Simulation summary

| formula | space group | system | method | remark | result | experimental value |
|---|---|---|---|---|---|---|
| vacancy-ordered double perovskite rubidium hexachlorostannate | - | - | PBEsol | - | calculated widest gap in the density of states around E_F 2.448 eV; calculated energy separation between the highest filled and lowest empty states 2.448 eV | optical gap 4.42 eV (powder, diffuse reflectance) |
| ordered BiBr1.5I1.5 | Cm | atomically thin sheet, layer count 1 | PBE+D3(BJ) | - | ΔH_f -0.82 eV/atom | - |
| Al2GaSrAs | P3m1 | cadmium replacing gallium (CdGa), on 1 of 6 sublattice sites | SCAN | doubtful: it includes the strain energy of another functional's geometry | substitution energy E_sub 1.08 eV | - |
| zinc sulfide | Cm | - | PBE | - | unit-cell edge length a 6.664 angstrom; b lattice parameter 3.848 angstrom; unit-cell parameter c 15.89 angstrom | - |
| B3PSb2 | P3m1 | tin replacing antimony (SnSb) (site 1 of 2), +1% equibiaxial strain in (0001) ∥ cubic {111}, replacing 1 in every 8 | PBE | - | calculated widest gap in the density of states around E_F 0.376 eV; calculated energy separation between the highest filled and lowest empty states 0.000 eV | - |
| SnMgO2 | Pm | neutral vacancy on the oxygen sublattice (VO) (site 5 of 6), 24-atom cell, μ_i = μ_i(pure element) | rev-vdW-DF2 | - | defect formation energy 5.26 eV | - |
| VSSe | P3m1 | atomically thin sheet, thickness of 3 layers | PBE+D3(BJ) | - | cleavage energy 0.66 J/m2 | - |
| SnHfSe4 | C2/m | - | GLLB-SC | - | harmonic mean of the directional hole effective masses 0.403 m0 | - |